Simulation summary

crystal & symmetry & method & remark & calculated band gap [eV] & experiment \\
\hline
α-LiAlO2 & R-3m & DFT-HSE06 & - & 8.4 & - \\
Hf2TiPt2AuZn3 & Cmcm, no. 63 & DFT-PBEsol & - & 0.0 & - \\
NdRuO3 & Pnma, no. 62 & DFT-r2SCAN & 4f levels left out & 0.3 & - \\
Li4Ta3NbO12 & R3, no. 146 & DD-r2SCANH with spin-orbit coupling & - & 5.9 & LiNb0.25Ta0.75O3 (alloy, R3c): band gap = 4.18 eV (diffuse reflectance) \\
BaBiSe3 & P212121, no. 19 & r2SCANh & - & 1.4 & band gap = 0.9 eV (orthorhombic BaBiSe3 type, powder, 300 K, diffuse reflectance) \\
LiGe3N4 & Pbca & DFT-HSE06 & - & 4.0 & - \\
CuTa3O8 & P-62m, no. 189 & DFT-HSE06 & - & 2.5 & - \\
MoO3 & P212121, no. 19 & DFT-HSE06 & - & 3.0 & MoO3 (α): band gap = 3.0 eV (approximate, reported values vary from 2.7 to 3.2 eV) \\
β-GaS & - & DFT-HSE06 & - & 2.4 & band gap = 2.59 eV (beta polytype, hexagonal, 77 K) \\
NiPtS2Cl2 & P-3m1, no. 164 & r2SCAN+rVV10 & - & 1.4 & - \\
NaInSb4 & F222, no. 22 & DFT-HSE06 & - & 1.4 & - \\
NaGaAlSnAs3 & R3m, no. 160 & DFT-HSE06 & - & 1.1 & - \\